PET-OMat-S+D3(BJ) (machine-learned potential) gives silicon diselenide in Ibam, orthorhombic a volume of 27.1 Å³ per atom. Measurements on SiSe2 (Ibam) find a volume of 28.28 Å³/atom (diffraction).
DFT (PBE) predicts that InGa2N3 in P63mc has a lattice parameter a of 3.336 Å, a unit-cell edge length c of 16.40 Å, a volumetric mass density of 6.226 g/cm^3 and a mean nearest-neighbour distance of 1.993 Å.
DFT (PBEsol) predicts that 2H-gallium arsenide ([0001] axis strained uniaxially by -0.75%) has a strain energy per atom of 0.583 meV atom⁻¹ and a σ (uniaxial, tension positive) of -1.069 GPa.
DFT (PBEsol) predicts that Ba$_3$Zr$_3$In$_2$N$_2$ in P-4m2, tetragonal (remark: doubtful) has a density of states N(E) averaged over approximately E$_F$ ± 0.2 eV of 0.732 states/eV per atom.
PET-OMAD-S (machine-learned potential) predicts that Cd4SSeTe2 in Pm ((001) in-plane biaxial strain of -1.2%) has a volume of 29.8 Å³ per atom.
PBE+D3(BJ) predicts that Bi2Te3 in R-3m (+2.4% biaxial strain in the (0001) plane, other dimensions held) has a frequency of the lowest Γ-point optical mode (negative values denote imaginary frequencies) of 38.91 1/cm.
PBEsol+SOC predicts that cadmium in Fm-3m, cubic has a volume of 21.0 Å³ per atom. Experimentally, Cd (P63/mmc) has a volume of 21.59 Å³/atom (diffraction).
DFT (LDA) predicts that Cr$_2$In in I4/mmm, tetragonal (remark: doubtful: it includes the strain energy of another functional's geometry) has a formation enthalpy of 0.27 eV per atom.
AM05 predicts that YTlO$_3$ in R32, rhombohedral has an average electron effective mass of 0.27 m_e.
DFT (PBE) predicts that cubic SrVO3 in Pm-3m (spins alternating (110) planes) (remark: doubtful) has a highest spin magnetic moment among all atomic sites of 0.056 Bohr magnetons and an energy relative to the solution obtained from ferromagnetic initial spins of -6.88 meV per V atom.
DFT (PBE) gives Pd2GeSi in Pmc21 a formation enthalpy of -0.47 eV per atom.
DFT (PBEsol) gives tetragonal BaO2 in I4/mmm a volume of 16.0 Å³ per atom. Measurements on it find a volume of 16.33 Å³/atom (diffraction).